Benchmark for K6U5V2O23 (P21/c)

Volume: calculated: DFT-r2SCAN 16.95 Å³/atom | measured: 16.65 Å³/atom (diffraction)